GeC3O8 (space group No. 5) by optB88-vdW → average volume per atom 9 Å³/atom
anatase-type SnO2 (space group No. 141) by SCAN → electron effective mass m* 0.24 m_0 [experiment: SnO2 (P42/mnm): electron mass 0.3 m_e (density-of-states)]
TiNbSi2 (space group No. 47) by PET-MAD-S 1.6 (machine-learned potential) → average volume per atom 15 Å³/atom
WSiC2 (space group No. 186) by PBE → min. optical phonon freq. at Γ (imag. as negative) 60.05 cm^-1
rutile (TiO2) by PBE → heat of formation -3.0 eV per atom [experiment: formation enthalpy -944 kJ/mol (rutile, 298 K)]
Cs2LiSbI6 (space group No. 225), +1.5% biaxial strain in the (001) plane by r2SCAN → electron effective mass m* 0.37 m_0
TiSi (space group No. 65), -1.2% biaxial strain in the (100) plane by PBEsol → a 3.668 Å, b lattice parameter 4.077 Å, c 3.740 Å, density 4.511 g/cm3, average nearest-neighbor distance 2.619 Å, minimum distance from Si to its nearest neighbors 2.619 Å [experiment: unstrained TiSi (FeB type, Pnma): density 4.34 g/cm³]
alpha-LiAlO2, +1.6% uniaxial strain along [1-100] by rigid-ion Morse (force field) → average volume per atom 8 Å³/atom [experiment: unstrained LiAlO2 (P41212): volume 10.52 Å³/atom (diffraction)]